First-principles data

At the DFT-PBEsol level, Ca₃Sc₂O₆ (I4/mmm) (at the lattice parameters of Ca₃Al₂O₆) shows an ε(0) of 69.5.
According to DFT-PBEsol, YScIn₂N₄ (C2/m) has an ε(0) of 48.5.
According to DFT-PBEsol, Mg2V2O7 (C2/m) has an ε(0) of 47.0. Experiment gives Mg2V2O7 (P-1) a static permittivity of 10.5 (polycrystal, microwave dielectric measurement).
According to DFT-PBEsol, MgCdZn2O4 (Pmm2) (remark: doubtful) has an ε(0) of 9.8.
At the DFT-PBEsol level, hexagonal cadmium monosulfide (remark: doubtful) shows an ε(0) of 9.6. Experiment gives CdS (P63mc) a static permittivity of 9.53 (single crystal, SAW substrate).
At the DFT-r2SCAN level, Cs2SnBr2Cl2I2 (Fmmm) shows an ε(0) of 6.9.
At the r2SCAN+D3(BJ) level, In2S2Te (I41md) shows an ε(0) of 8.2.
According to DFT-PBEsol, Rb₂HgSiSe₄ (I4̄2m) has an ε(0) of 10.2.
At the r2SCAN+D3(BJ)-ATM level, SrLaAsS (R3m) (remark: doubtful) shows an ε(0) of 19.3.
At the DFT-PBEsol level, ordered LiZnAs₀.₅P₀.₅ (Cm) (remark: doubtful) shows an ε(0) of 21.6.
At the DFT-PBEsol level, MgAg₂SiS₄ (I4̄2m) (at the lattice parameters of MgAg₂GeS₄) shows an ε(0) of 8.8.
At the DFT-PBEsol level, LuScAs₂O₈ (I4̄m2) (+1.5% [001]/[100] shear strain) shows an ε(0) of 12.2.